Relaxed structures from a DFT study of Au on Sc's site in Sc2O3 (Ia-3)

They can include metastable forms and reference structures, such as a clean host or a free molecule. Learned potentials proposed many of the starting structures, and made any amorphous part.

A periodic cell (AuO96Sc63, charge +1, atomic moments summing to 0.9 μB), relaxed in r2SCAN:
160
Lattice="-9.8336 -9.8336 0 -9.8336 0 -9.8336 0 -9.8336 -9.8336" pbc="T T T"
O -11.192 -11.122 -18.725
O -13.806 -13.358 -18.38
O -16.042 -15.672 -18.279
Sc -12.652 -14.761 -17.211
Sc -11.934 -9.833 -17.208
Sc -14.753 -12.294 -16.862
Sc -9.854 -7.333 -16.881
O -8.528 -8.889 -16.165
O -15.727 -18.383 -16.131
O -16.041 -13.81 -16.142
O -13.456 -10.778 -16.148
O -13.851 -16.185 -16.043
O -10.773 -11.235 -16.034
O -18.276 -16.048 -15.694
O -13.359 -13.478 -15.693
O -11.192 -8.544 -15.692
Sc -12.297 -16.867 -14.755
Sc -14.757 -14.752 -14.755
Sc -12.304 -11.954 -14.751
Sc -19.66 -14.746 -14.747
Sc -17.205 -12.639 -14.749
Sc -9.852 -9.867 -14.727
Sc -7.381 -7.719 -14.728
O -13.351 -18.383 -13.804
O -16.149 -16.046 -13.819
O -11.234 -13.468 -13.81
O -8.453 -11.137 -13.815
O -13.348 -8.547 -13.821
O -10.787 -16.152 -13.463
O -15.686 -13.363 -13.46
O -13.812 -11.229 -13.465
O -8.888 -8.442 -13.487
O -10.764 -6.311 -13.467
O -13.469 -15.692 -13.364
O -18.373 -13.813 -13.354
O -11.125 -10.777 -13.36
O -6.196 -8.887 -13.383
O -8.563 -13.83 -13.345
Sc -14.744 -17.208 -12.638
Sc -9.84 -12.302 -12.637
Sc -16.853 -14.751 -12.292
Sc -11.956 -14.751 -12.292
Sc -12.636 -9.83 -12.302
Sc -7.714 -9.847 -12.302
Sc -2.803 -9.838 -12.282
Sc -11.931 -4.917 -12.292
Sc -9.839 -17.199 -11.947
Sc -14.744 -12.295 -11.946
Sc -4.911 -12.298 -11.935
Sc -9.825 -7.374 -11.947
O -11.125 -18.723 -11.223
O -8.562 -15.673 -11.238
O -13.47 -13.812 -11.221
O -16.028 -10.781 -11.202
O -6.195 -10.767 -11.236
O -11.112 -8.893 -11.237
O -8.538 -5.857 -11.229
O -10.788 -13.349 -11.121
O -18.721 -11.226 -11.097
O -8.888 -11.229 -11.13
O -13.792 -8.431 -11.133
O -3.977 -8.439 -11.119
O -5.85 -6.305 -11.123
O -10.764 -3.523 -11.116
O -11.234 -16.033 -10.774
O -16.148 -13.455 -10.765
O -6.308 -13.457 -10.771
O -13.351 -11.119 -10.78
O -3.514 -11.12 -10.763
O -8.426 -8.548 -10.793
O -11.216 -6.205 -10.776
Sc -9.851 -19.633 -9.856
Sc -7.397 -16.809 -9.86
Sc -17.214 -11.95 -9.856
Sc -14.709 -9.807 -9.859
Sc -9.849 -14.732 -9.837
Sc -4.917 -14.737 -9.84
Sc -12.297 -12.635 -9.829
Sc -7.372 -11.938 -9.835
Sc -9.824 -9.834 -9.842
Sc -4.915 -9.834 -9.827
Sc -12.268 -7.724 -9.839
Sc -2.469 -7.713 -9.832
Sc -7.371 -7.029 -9.835
Sc -9.826 -4.922 -9.836
Sc -4.923 -4.915 -9.828
Sc -12.285 -2.808 -9.832
O -16.073 -8.456 -9.06
O -8.446 -13.454 -8.9
O -11.222 -11.119 -8.899
O -6.307 -8.545 -8.894
O -13.357 -6.207 -8.906
O -3.525 -6.19 -8.892
O -8.443 -3.621 -8.889
O -8.909 -16.122 -8.551
O -13.852 -13.316 -8.542
O -5.853 -11.228 -8.546
O -15.726 -11.117 -8.454
O -10.76 -8.44 -8.549
O -0.94 -8.432 -8.549
O -8.893 -6.314 -8.546
O -11.139 -13.801 -8.438
O -8.542 -10.768 -8.446
O -13.444 -8.896 -8.449
O -3.623 -8.89 -8.436
O -6.206 -5.856 -8.441
O -11.126 -3.989 -8.434
O -8.527 -0.947 -8.42
Sc -14.736 -7.368 -7.78
Sc -9.83 -12.285 -7.729
Sc -4.918 -7.373 -7.722
Sc -9.854 -2.501 -7.702
Sc -7.727 -14.736 -7.379
Au -16.949 -9.834 -7.376
Sc -11.928 -9.833 -7.375
Sc -7.021 -9.834 -7.375
Sc -7.726 -4.931 -7.371
Sc -2.819 -4.907 -7.372
Sc -9.83 -7.382 -7.022
Sc -4.903 -2.466 -6.971
O -13.443 -10.773 -6.301
O -8.541 -8.901 -6.305
O -11.138 -5.864 -6.313
O -1.291 -5.842 -6.316
O -6.209 -3.994 -6.303
O -8.894 -13.354 -6.204
O -10.76 -11.227 -6.201
O -5.852 -8.439 -6.203
O -3.971 -6.31 -6.204
O -8.909 -3.546 -6.199
O -6.307 -11.122 -5.855
O -11.221 -8.548 -5.852
O -8.445 -6.214 -5.85
O -3.523 -3.627 -5.845
O -6.24 -1.378 -5.691
Sc -12.268 -11.943 -4.911
Sc -9.825 -9.834 -4.909
Sc -4.915 -9.834 -4.922
Sc -7.371 -7.731 -4.914
Sc -2.451 -7.026 -4.917
Sc -9.849 -4.936 -4.913
Sc -4.917 -4.93 -4.91
Sc -7.398 -2.859 -4.89
Sc -4.876 -0.028 -4.891
O -8.427 -11.121 -3.957
O -6.308 -6.21 -3.978
O -1.382 -3.628 -3.975
O -8.889 -8.44 -3.621
O -5.853 -3.54 -3.614
O -3.959 -1.403 -3.617
O -11.112 -10.773 -3.513
O -6.196 -8.9 -3.514
O -3.617 -5.857 -3.524
Sc -9.826 -12.294 -2.802
Sc -4.911 -7.37 -2.814
Sc -7.023 -4.917 -2.458
Sc -7.714 -9.822 -2.449
O -3.617 -3.978 -1.393
O -5.851 -6.294 -1.302
O -8.452 -8.531 -0.936

A periodic cell (AuO48Sc31, charge +2), relaxed in HSE06 with forces of up to 0.23 eV/Å left:
80
Lattice="0 0 -9.8336 0 9.8336 0 9.8336 0 0" pbc="T T T"
Sc 7.39 7.04 -9.825
O 3.388 1.266 -8.867
O 6.314 3.643 -8.892
O 1.388 6.232 -8.889
O 8.524 8.552 -8.886
O 0.93 3.561 -8.55
O 6.207 0.958 -8.459
O 8.902 1.394 -8.546
O 3.628 3.961 -8.454
O 5.827 6.343 -8.537
O 8.533 5.871 -8.431
O 4.024 8.578 -8.45
O 1.432 8.901 -8.392
Sc 4.955 2.499 -7.761
Sc 0.003 7.34 -7.696
Sc 2.115 4.915 -7.374
Sc 7.034 4.917 -7.374
Au 2.872 9.831 -7.373
Sc 7.746 9.831 -7.374
Sc 0.003 2.49 -7.053
Sc 4.955 7.331 -6.987
O 1.433 0.93 -6.356
O 4.025 1.251 -6.299
O 8.533 3.958 -6.318
O 3.628 5.869 -6.294
O 6.206 8.873 -6.288
O 5.827 3.487 -6.212
O 0.93 6.271 -6.198
O 8.902 8.436 -6.203
O 8.524 1.279 -5.862
O 1.387 3.599 -5.859
O 6.313 6.188 -5.855
O 3.39 8.562 -5.88
Sc 2.462 2.116 -4.881
Sc 7.39 2.792 -4.923
Sc 4.919 4.91 -4.906
Sc 9.821 4.896 -4.908
Sc 2.405 6.976 -4.89
Sc 7.401 7.705 -4.911
Sc 0.012 9.783 -4.9
Sc 4.973 9.796 -4.864
O 6.315 1.268 -3.991
O 3.534 3.616 -3.981
O 8.452 6.2 -3.964
O 1.392 8.523 -3.94
O 0.962 1.386 -3.663
O 3.647 0.936 -3.554
O 8.884 3.515 -3.635
O 3.97 6.309 -3.627
O 5.874 8.429 -3.618
O 6.211 3.963 -3.537
O 1.283 5.837 -3.521
O 8.56 8.892 -3.531
Sc 4.928 2.467 -2.81
Sc 0.001 7.359 -2.79
Sc 2.817 4.915 -2.457
Sc 7.717 4.915 -2.457
Sc 2.129 9.831 -2.457
Sc 7.052 9.832 -2.458
Sc -0.001 2.471 -2.126
Sc 4.927 7.363 -2.106
O 8.56 0.938 -1.384
O 1.284 3.992 -1.393
O 6.211 5.869 -1.377
O 3.648 8.895 -1.36
O 5.873 1.402 -1.297
O 3.968 3.521 -1.289
O 8.883 6.316 -1.281
O 0.961 8.444 -1.251
O 1.392 1.308 -0.976
O 8.453 3.63 -0.95
O 3.535 6.214 -0.933
O 6.315 8.563 -0.925
Sc 0.013 0.047 -0.016
Sc 4.974 0.034 -0.05
Sc 7.4 2.126 -0.004
Sc 2.406 2.853 -0.023
Sc 4.919 4.92 -0.009
Sc 9.822 4.936 -0.007
Sc 2.462 7.715 -0.036

A periodic cell (AuO48Sc31), relaxed in HSE06 with forces of up to 0.20 eV/Å left:
80
Lattice="0 0 -9.8336 0 9.8336 0 9.8336 0 0" pbc="T T T"
Sc 7.365 7.034 -9.832
O 3.747 1.498 -9.212
O 6.296 3.638 -8.905
O 1.37 6.226 -8.893
O 8.46 8.54 -8.893
O 8.902 1.395 -8.558
O 0.928 3.544 -8.551
O 3.611 4.017 -8.457
O 5.82 6.351 -8.539
O 6.246 0.939 -8.45
O 8.516 5.847 -8.441
O 3.871 8.591 -8.421
O 1.247 8.882 -8.427
Sc 4.904 2.442 -7.806
Sc 9.801 7.333 -7.705
Au 2.596 0 -7.378
Sc 2.099 4.918 -7.379
Sc 6.988 4.917 -7.379
Sc 7.742 9.832 -7.377
Sc 9.799 2.501 -7.052
Sc 4.902 7.389 -6.947
O 1.247 0.954 -6.327
O 3.87 1.242 -6.331
O 8.515 3.987 -6.313
O 3.61 5.815 -6.298
O 6.245 8.893 -6.306
O 5.821 3.484 -6.215
O 0.927 6.289 -6.204
O 8.904 8.438 -6.197
O 8.462 1.292 -5.863
O 1.37 3.609 -5.863
O 6.298 6.196 -5.85
O 3.746 8.338 -5.544
Sc 2.454 2.1 -4.914
Sc 7.365 2.799 -4.924
Sc 4.907 4.893 -4.922
Sc 9.829 4.909 -4.91
Sc 2.479 6.985 -4.885
Sc 7.381 7.716 -4.91
Sc 4.937 9.784 -4.913
Sc 9.813 9.808 -4.888
O 6.316 1.286 -3.983
O 3.519 3.6 -4.003
O 8.448 6.203 -3.972
O 1.382 8.539 -3.969
O 0.951 1.391 -3.645
O 8.887 3.521 -3.634
O 3.995 6.244 -3.584
O 5.903 8.437 -3.603
O 3.633 0.949 -3.547
O 6.211 3.972 -3.537
O 1.282 5.846 -3.515
O 8.557 8.888 -3.523
Sc 4.929 2.458 -2.812
Sc 0.006 7.365 -2.802
Sc 2.123 0.003 -2.462
Sc 7.032 0 -2.461
Sc 2.82 4.916 -2.46
Sc 7.721 4.917 -2.46
Sc 0.005 2.469 -2.118
Sc 4.928 7.376 -2.109
O 8.557 0.945 -1.397
O 1.281 3.989 -1.407
O 6.21 5.863 -1.385
O 3.632 8.886 -1.375
O 5.903 1.397 -1.318
O 3.997 3.589 -1.337
O 8.887 6.312 -1.287
O 0.953 8.444 -1.276
O 1.38 1.294 -0.952
O 8.448 3.63 -0.949
O 3.517 6.235 -0.919
O 6.316 8.548 -0.939
Sc 9.813 0.026 -0.032
Sc 4.935 0.05 -0.009
Sc 7.38 2.119 -0.01
Sc 2.477 2.849 -0.039
Sc 4.905 4.942 0
Sc 9.828 4.924 -0.01
Sc 2.455 7.736 -0.006

A periodic cell (AuO48Sc31, charge -1, net moment 1 μB), relaxed in HSE06 with forces of up to 0.10 eV/Å left:
80
Lattice="0 0 -9.8336 0 9.8336 0 9.8336 0 0" pbc="T T T"
Sc 4.92 0.008 -9.824
Sc 4.909 4.931 -9.829
O 3.747 1.479 -9.195
O 6.301 3.626 -8.903
O 1.379 6.195 -8.903
O 8.416 8.535 -8.894
O 8.9 1.389 -8.553
O 0.929 3.531 -8.546
O 3.611 4.012 -8.452
O 8.53 5.841 -8.451
O 5.853 6.309 -8.537
O 3.969 8.43 -8.538
O 1.194 8.821 -8.512
O 6.236 0.93 -8.445
Sc 4.899 2.435 -7.777
Sc 9.811 7.352 -7.726
Au 2.63 -0.001 -7.377
Sc 7.735 0 -7.378
Sc 2.097 4.917 -7.378
Sc 6.998 4.917 -7.378
Sc 9.81 2.482 -7.031
Sc 4.898 7.398 -6.976
O 8.53 3.993 -6.303
O 3.611 5.821 -6.304
O 6.236 8.903 -6.311
O 1.194 1.014 -6.244
O 3.969 1.404 -6.216
O 5.853 3.526 -6.217
O 0.928 6.303 -6.209
O 8.9 8.445 -6.202
O 8.418 1.298 -5.861
O 1.378 3.639 -5.853
O 6.303 6.208 -5.852
O 3.748 8.355 -5.559
Sc 9.817 0 -4.901
Sc 2.456 2.107 -4.917
Sc 7.362 2.812 -4.923
Sc -0.001 4.918 -4.916
Sc 4.909 4.904 -4.926
Sc 2.479 7.002 -4.897
Sc 7.371 7.729 -4.914
Sc 4.921 9.826 -4.931
O 6.316 1.299 -3.97
O 3.523 3.616 -3.989
O 8.441 6.208 -3.977
O 1.376 8.544 -3.985
O 0.941 1.39 -3.61
O 8.89 3.528 -3.628
O 3.992 6.255 -3.594
O 5.895 8.446 -3.609
O 3.626 0.954 -3.524
O 6.209 3.979 -3.532
O 1.285 5.854 -3.518
O 8.547 8.891 -3.524
Sc 4.923 2.454 -2.806
Sc 0.001 7.376 -2.816
Sc 2.111 0.002 -2.462
Sc 7.022 0 -2.46
Sc 2.821 4.916 -2.461
Sc 7.724 4.917 -2.461
Sc 0.001 2.459 -2.106
Sc 4.922 7.38 -2.117
O 8.547 0.943 -1.398
O 1.284 3.981 -1.403
O 6.208 5.856 -1.389
O 3.624 8.88 -1.398
O 5.895 1.389 -1.312
O 3.993 3.579 -1.327
O 8.891 6.306 -1.293
O 0.943 8.444 -1.312
O 6.315 8.534 -0.95
O 1.374 1.289 -0.936
O 8.441 3.626 -0.945
O 3.522 6.218 -0.933
Sc 9.816 0 -0.02
Sc 7.371 2.104 -0.006
Sc 2.477 2.831 -0.025
Sc 9.831 4.915 -0.005
Sc 7.363 7.02 0
Sc 2.457 7.727 -0.004

A periodic cell (AuO48Sc31, charge -2), relaxed in HSE06:
80
Lattice="0 0 -9.8336 0 9.8336 0 9.8336 0 0" pbc="T T T"
Sc 4.915 4.921 -9.827
Sc 4.906 9.832 -9.818
O 3.684 1.411 -9.108
O 6.301 3.616 -8.913
O 1.395 6.216 -8.911
O 8.417 8.536 -8.91
O 4.19 8.259 -8.752
O 8.894 1.396 -8.569
O 0.939 3.544 -8.556
O 1.193 8.883 -8.561
O 6.234 0.933 -8.459
O 3.616 4.007 -8.451
O 8.557 5.845 -8.462
O 5.903 6.256 -8.531
Sc 4.866 2.395 -7.75
Sc 9.828 7.37 -7.744
Sc 7.733 0.007 -7.397
Sc 2.096 4.926 -7.384
Sc 7.016 4.905 -7.385
Sc 9.831 2.47 -7.035
Sc 4.916 7.401 -7.045
Au 2.425 8.951 -6.962
O 8.546 3.993 -6.299
O 3.614 5.845 -6.312
O 6.225 8.91 -6.338
O 1.173 1.094 -6.232
O 5.884 3.564 -6.226
O 0.886 6.264 -6.212
O 8.889 8.45 -6.227
O 4.075 1.522 -6.114
O 8.388 1.298 -5.878
O 1.403 3.672 -5.858
O 6.305 6.226 -5.867
O 3.744 8.409 -5.521
Sc 0.021 0.024 -4.954
Sc 4.955 0.091 -4.953
Sc 2.475 2.101 -4.979
Sc 7.368 2.83 -4.937
Sc 4.915 4.915 -4.938
Sc 9.832 4.91 -4.924
Sc 2.441 6.974 -4.901
Sc 7.369 7.746 -4.929
O 6.335 1.322 -3.965
O 3.53 3.64 -3.981
O 8.435 6.215 -3.981
O 1.378 8.534 -3.978
O 0.939 1.382 -3.606
O 8.889 3.528 -3.629
O 3.99 6.277 -3.614
O 5.893 8.46 -3.633
O 3.632 0.963 -3.519
O 6.211 3.994 -3.537
O 1.286 5.856 -3.521
O 8.55 8.903 -3.542
Sc 4.916 2.465 -2.815
Sc 9.828 7.397 -2.826
Sc 2.108 0.007 -2.479
Sc 7.028 0.004 -2.471
Sc 2.827 4.912 -2.463
Sc 7.73 4.923 -2.466
Sc 0.013 2.46 -2.114
Sc 4.927 7.393 -2.126
O 8.546 0.956 -1.413
O 1.293 3.982 -1.408
O 6.209 5.854 -1.394
O 3.625 8.889 -1.443
O 5.89 1.401 -1.319
O 3.994 3.558 -1.314
O 8.893 6.311 -1.303
O 0.938 8.453 -1.324
O 1.377 1.298 -0.951
O 3.524 6.206 -0.96
O 6.348 8.535 -0.991
O 8.448 3.636 -0.949
Sc 9.82 0.012 -0.04
Sc 7.362 2.111 -0.012
Sc 2.488 2.8 -0.002
Sc 0.014 4.922 -0.015
Sc 7.367 7.02 -0.01
Sc 2.51 7.745 -0.003

A periodic cell (AuO48Sc31, charge +1, net moment 1 μB), relaxed in HSE06:
80
Lattice="0 0 -9.8336 0 9.8336 0 9.8336 0 0" pbc="T T T"
Sc 7.372 7.036 -9.832
O 3.588 1.379 -9.052
O 6.299 3.64 -8.901
O 1.374 6.23 -8.892
O 8.485 8.546 -8.893
O 8.9 1.396 -8.553
O 0.924 3.552 -8.552
O 6.225 0.95 -8.456
O 3.616 3.991 -8.456
O 5.819 6.347 -8.542
O 8.519 5.86 -8.438
O 3.934 8.57 -8.446
O 1.324 8.897 -8.419
Sc 4.926 2.471 -7.779
Sc 9.813 7.34 -7.706
Au 2.725 0.002 -7.379
Sc 7.741 0 -7.378
Sc 2.102 4.917 -7.377
Sc 7.003 4.918 -7.378
Sc 9.813 2.495 -7.05
Sc 4.926 7.365 -6.975
O 1.324 0.94 -6.339
O 3.935 1.265 -6.31
O 8.518 3.975 -6.317
O 3.616 5.843 -6.3
O 6.226 8.886 -6.3
O 5.82 3.488 -6.213
O 0.924 6.284 -6.203
O 8.9 8.439 -6.202
O 8.485 1.289 -5.863
O 1.374 3.605 -5.863
O 6.299 6.195 -5.855
O 3.591 8.454 -5.702
Sc 2.45 2.11 -4.897
Sc 7.373 2.799 -4.924
Sc 4.906 4.903 -4.917
Sc 9.82 4.903 -4.912
Sc 2.434 6.98 -4.891
Sc 7.385 7.714 -4.914
Sc 4.95 9.801 -4.898
Sc 9.821 9.799 -4.895
O 6.311 1.283 -3.983
O 3.52 3.611 -3.991
O 8.444 6.204 -3.972
O 1.379 8.532 -3.96
O 0.949 1.39 -3.653
O 3.634 0.945 -3.55
O 8.88 3.521 -3.635
O 3.975 6.282 -3.612
O 5.873 8.437 -3.619
O 6.204 3.97 -3.538
O 1.276 5.843 -3.519
O 8.548 8.891 -3.529
Sc 4.921 2.464 -2.813
Sc 9.83 7.364 -2.798
Sc 2.118 0.002 -2.462
Sc 7.033 0.001 -2.461
Sc 2.811 4.917 -2.461
Sc 7.714 4.917 -2.461
Sc 9.829 2.471 -2.123
Sc 4.92 7.371 -2.109
O 8.548 0.944 -1.394
O 1.276 3.992 -1.403
O 6.204 5.865 -1.384
O 3.634 8.891 -1.371
O 5.872 1.399 -1.301
O 3.974 3.551 -1.31
O 8.879 6.314 -1.287
O 0.949 8.446 -1.269
O 1.38 1.304 -0.963
O 8.444 3.631 -0.95
O 3.52 6.223 -0.93
O 6.311 8.552 -0.939
Sc 4.952 0.032 -0.024
Sc 9.82 0.036 -0.028
Sc 7.385 2.121 -0.008
Sc 2.433 2.856 -0.03
Sc 4.907 4.932 -0.004
Sc 9.82 4.932 -0.01
Sc 2.45 7.725 -0.028

A periodic cell (AuO48Sc31, charge +2), relaxed in DD-RSH-CAM with forces of up to 0.19 eV/Å left:
80
Lattice="0 0 -9.8336 0 9.8336 0 9.8336 0 0" pbc="T T T"
Sc 7.392 7.043 -9.826
O 3.386 1.274 -8.866
O 6.307 3.639 -8.892
O 1.382 6.235 -8.885
O 8.53 8.552 -8.881
O 6.207 0.964 -8.468
O 8.901 1.388 -8.541
O 0.931 3.567 -8.546
O 3.626 3.957 -8.46
O 5.832 6.336 -8.536
O 8.528 5.873 -8.435
O 4.033 8.586 -8.447
O 1.445 8.898 -8.395
Sc 4.956 2.499 -7.756
Sc 0.003 7.34 -7.698
Sc 2.117 4.915 -7.374
Sc 7.03 4.915 -7.375
Au 2.888 9.832 -7.375
Sc 7.74 9.832 -7.374
Sc 0.002 2.49 -7.05
Sc 4.956 7.331 -6.992
O 1.446 0.934 -6.354
O 4.033 1.243 -6.3
O 8.528 3.957 -6.312
O 3.626 5.873 -6.289
O 6.207 8.867 -6.28
O 5.831 3.494 -6.212
O 0.93 6.263 -6.202
O 8.9 8.442 -6.207
O 8.531 1.279 -5.867
O 1.383 3.595 -5.864
O 6.307 6.191 -5.856
O 3.387 8.555 -5.882
Sc 2.46 2.118 -4.88
Sc 7.391 2.788 -4.923
Sc 4.918 4.91 -4.905
Sc 9.822 4.893 -4.908
Sc 2.403 6.973 -4.89
Sc 7.399 7.705 -4.91
Sc 0.011 9.783 -4.897
Sc 4.973 9.799 -4.866
O 6.311 1.271 -3.987
O 3.54 3.613 -3.979
O 8.458 6.204 -3.963
O 1.384 8.516 -3.937
O 0.965 1.38 -3.663
O 3.643 0.937 -3.559
O 8.88 3.52 -3.632
O 3.967 6.302 -3.62
O 5.875 8.434 -3.612
O 6.216 3.96 -3.542
O 1.283 5.84 -3.526
O 8.557 8.887 -3.536
Sc 4.928 2.468 -2.811
Sc 9.832 7.359 -2.785
Sc 2.812 4.915 -2.458
Sc 7.718 4.915 -2.458
Sc 2.125 9.832 -2.458
Sc 7.055 9.831 -2.458
Sc 9.832 2.472 -2.13
Sc 4.928 7.362 -2.103
O 8.557 0.944 -1.38
O 1.283 3.991 -1.389
O 6.216 5.871 -1.372
O 3.643 8.893 -1.355
O 5.875 1.396 -1.302
O 3.967 3.53 -1.295
O 8.88 6.31 -1.283
O 0.965 8.45 -1.252
O 1.385 1.314 -0.978
O 8.458 3.626 -0.952
O 3.539 6.217 -0.936
O 6.311 8.56 -0.928
Sc 0.01 0.047 -0.019
Sc 4.973 0.03 -0.049
Sc 7.399 2.125 -0.004
Sc 2.404 2.858 -0.025
Sc 4.918 4.921 -0.009
Sc 9.821 4.937 -0.006
Sc 2.461 7.713 -0.035

A periodic cell (AuO48Sc31), relaxed in DD-RSH-CAM:
80
Lattice="0 0 -9.8336 0 9.8336 0 9.8336 0 0" pbc="T T T"
Sc 7.365 7.035 -9.83
O 3.755 1.505 -9.211
O 6.294 3.635 -8.902
O 1.365 6.233 -8.89
O 8.469 8.538 -8.891
O 8.899 1.394 -8.555
O 6.249 0.945 -8.456
O 0.928 3.553 -8.549
O 3.607 4.02 -8.462
O 5.824 6.342 -8.537
O 8.514 5.851 -8.447
O 3.866 8.6 -8.422
O 1.249 8.881 -8.432
Sc 4.903 2.444 -7.806
Sc 9.801 7.333 -7.701
Au 2.593 0 -7.377
Sc 7.742 0 -7.378
Sc 2.098 4.917 -7.377
Sc 6.991 4.918 -7.377
Sc 9.801 2.5 -7.054
Sc 4.904 7.391 -6.949
O 1.25 0.953 -6.324
O 3.867 1.233 -6.333
O 8.514 3.982 -6.309
O 3.608 5.816 -6.292
O 6.249 8.891 -6.299
O 5.825 3.492 -6.218
O 0.928 6.282 -6.206
O 8.898 8.441 -6.201
O 8.468 1.297 -5.864
O 1.364 3.601 -5.864
O 6.293 6.198 -5.853
O 3.754 8.329 -5.544
Sc 2.454 2.097 -4.915
Sc 7.366 2.8 -4.925
Sc 4.907 4.892 -4.922
Sc 9.829 4.91 -4.912
Sc 2.478 6.984 -4.883
Sc 7.381 7.713 -4.911
Sc 4.934 9.78 -4.91
Sc 9.812 9.801 -4.893
O 6.31 1.291 -3.982
O 3.525 3.595 -4.003
O 8.453 6.206 -3.968
O 1.377 8.535 -3.964
O 3.629 0.948 -3.551
O 0.952 1.381 -3.644
O 8.885 3.527 -3.63
O 3.993 6.239 -3.582
O 5.907 8.439 -3.599
O 6.213 3.967 -3.542
O 1.285 5.846 -3.519
O 8.552 8.885 -3.528
Sc 4.927 2.458 -2.815
Sc 0.007 7.364 -2.804
Sc 2.123 0 -2.461
Sc 7.03 0 -2.461
Sc 2.822 4.917 -2.461
Sc 7.718 4.917 -2.461
Sc 0.007 2.47 -2.118
Sc 4.927 7.376 -2.107
O 8.553 0.948 -1.395
O 1.286 3.987 -1.402
O 6.213 5.867 -1.379
O 3.63 8.886 -1.369
O 5.906 1.395 -1.323
O 3.992 3.595 -1.34
O 8.884 6.306 -1.292
O 0.95 8.452 -1.277
O 1.377 1.299 -0.958
O 8.453 3.628 -0.953
O 3.525 6.238 -0.918
O 6.311 8.543 -0.941
Sc 9.812 0.033 -0.029
Sc 4.935 0.054 -0.011
Sc 7.381 2.12 -0.012
Sc 2.478 2.85 -0.036
Sc 4.907 4.94 0
Sc 9.829 4.925 -0.01
Sc 2.453 7.737 -0.009

A periodic cell (AuO48Sc31, charge -1, net moment 1 μB), relaxed in DD-RSH-CAM with forces of up to 0.18 eV/Å left:
80
Lattice="0 0 -9.8336 0 9.8336 0 9.8336 0 0" pbc="T T T"
Sc 4.915 0.014 -9.827
Sc 4.91 4.93 -9.83
O 3.749 1.483 -9.187
O 6.298 3.624 -8.901
O 1.373 6.196 -8.899
O 8.418 8.533 -8.891
O 6.238 0.933 -8.451
O 8.897 1.383 -8.55
O 0.933 3.534 -8.543
O 3.609 4.01 -8.458
O 8.53 5.845 -8.456
O 5.858 6.301 -8.536
O 3.97 8.436 -8.537
O 1.194 8.818 -8.519
Sc 4.901 2.436 -7.774
Sc 9.812 7.356 -7.727
Au 2.622 -0.001 -7.377
Sc 7.73 0 -7.378
Sc 2.101 4.917 -7.378
Sc 7.002 4.917 -7.378
Sc 9.812 2.479 -7.03
Sc 4.9 7.397 -6.979
O 8.529 3.989 -6.298
O 3.608 5.822 -6.298
O 6.239 8.9 -6.304
O 1.193 1.017 -6.236
O 3.97 1.398 -6.216
O 5.858 3.534 -6.219
O 0.932 6.3 -6.212
O 8.897 8.45 -6.205
O 8.42 1.301 -5.864
O 1.373 3.639 -5.856
O 6.299 6.21 -5.854
O 3.749 8.352 -5.568
Sc 9.816 0.002 -4.901
Sc 2.457 2.107 -4.921
Sc 7.362 2.81 -4.922
Sc 0 4.919 -4.916
Sc 4.909 4.905 -4.925
Sc 2.483 7.005 -4.895
Sc 7.37 7.729 -4.913
Sc 4.916 9.821 -4.929
O 6.309 1.3 -3.97
O 3.528 3.614 -3.988
O 8.448 6.21 -3.974
O 1.369 8.541 -3.984
O 0.944 1.386 -3.607
O 8.889 3.534 -3.626
O 3.99 6.249 -3.59
O 5.899 8.45 -3.605
O 3.621 0.956 -3.529
O 6.212 3.975 -3.537
O 1.289 5.858 -3.524
O 8.545 8.889 -3.53
Sc 4.922 2.454 -2.806
Sc 0.001 7.376 -2.814
Sc 2.112 0.002 -2.462
Sc 7.023 0 -2.46
Sc 2.822 4.916 -2.461
Sc 7.723 4.917 -2.461
Sc 0.001 2.458 -2.107
Sc 4.921 7.38 -2.117
O 8.545 0.944 -1.392
O 1.288 3.978 -1.397
O 6.211 5.859 -1.384
O 3.62 8.878 -1.393
O 5.899 1.385 -1.316
O 3.991 3.585 -1.331
O 8.89 6.3 -1.296
O 0.945 8.449 -1.315
O 6.308 8.534 -0.951
O 1.368 1.291 -0.937
O 8.447 3.623 -0.948
O 3.527 6.22 -0.935
Sc 7.37 2.105 -0.007
Sc 2.482 2.828 -0.028
Sc 9.832 4.915 -0.004
Sc 7.363 7.022 0
Sc 2.458 7.727 0
Sc 9.815 9.831 -0.019
